DFT results

Within DFT (PBEsol), MnNi2 (P21/m) (+3% uniaxial strain along [100]) is found to have a net moment of 0.0 μB per atom.
Within DFT (PBEsol), La2FeAlS6 (Fm-3m) (remark: doubtful) is found to have a net moment of 0.2 μB per atom.
ZrFe₂Sb (P6₃/mmc) was studied in r2SCAN+rVV10 (remark: not the ground state), where its net moment equals 1.0 μB per atom.
Fe5Pt4Pd (Pmmm) (at 4 GPa) was studied in r2SCAN meta-GGA, where its net moment equals 1.8 μB per atom.
FeAu (R-3m) (spins alternating (10-11) planes) was studied in r2SCAN meta-GGA, where its net moment equals 0.0 μB per atom.
Within DFT (PBEsol), Co₄Ni (Immm) (biaxially strained by -2% in the (100) plane) is found to have a net moment of 1.4 μB per atom.
Within DFT (PBEsol), MnO (R-3m) is found to have a net moment of 0.0 μB per atom.
Within PBEsol+SOC, WTiCo₈Al₂ (P3m1) is found to have a net moment of 0.3 μB per atom.
CoPd₃ (I4/mmm) was studied in HISS, where its net moment equals 0.8 μB per atom. Experimentally, CoPd3 (phase not stated) has a saturation moment per atom of 0.84 μB.
Within DFT (PBEsol), NiCo₂HfO₆ (R3) (ε_biax = +2.4% in the (0001) plane, all other strains zero) (remark: doubtful) is found to have a net moment of 0.2 μB per atom.
Within HISS, wolframite NiWO₄ (remark: not the ground state) is found to have a net moment of 0.3 μB per atom.
YMnFeSi₂ (F222) (under 12 GPa) was studied in r2SCAN meta-GGA, where its net moment equals 0.6 μB per atom.
TaFeNi₂ (Amm2) was studied in r2SCAN meta-GGA, where its net moment equals 0.4 μB per atom.
infinite-layer GdNiO₂ (under 12 GPa) was studied in PBEsol+U, where its net moment equals 1.7 μB per atom.
URuGa₅ (P4/mmm) was studied in HSE06 hybrid DFT, where its net moment equals 0.0 μB per atom.
UPd₂Si₂ (I4/mmm) was studied in mBEEF, where its net moment equals 0.0 μB per atom.
Within r2SCAN meta-GGA, RhCo4Ga5 (P4/mmm) (-0.5% uniaxial strain along [001]) is found to have a net moment of 0.2 μB per atom.
Co₂BO₃F (R-3c) was studied in r2SCAN meta-GGA (remark: not the ground state), where its net moment equals 0.9 μB per atom.
Within HSE06 hybrid DFT, Cs₂NaMnH₆ (P-3m1) (biaxially strained by -1.5% in the (0001) plane) is found to have a net moment of 0.2 μB per atom.
L12-ordered CoPt₃ was studied in WC, where its net moment equals 0.7 μB per atom. Experiment gives it a saturation moment per atom of 0.61 μB.
B2 NiMn (+2% [001] uniaxial strain, lateral dimensions fixed) was studied in DFT (PBEsol), where its net moment equals 2.2 μB per atom.
Na₃Ag₃Zn₂NiO₆ (P31m) was studied in revTPSS, where its net moment equals 0.2 μB per atom.
CsTiI₃ (P6₃/mmc) (biaxially strained by +2% in the (10-10) plane) was studied in HSE06 hybrid DFT, where its net moment equals 0.4 μB per atom.
Within DFT (PBEsol), NaAgBaCrV₂O₈ (P3m1) is found to have a net moment of 0.1 μB per atom.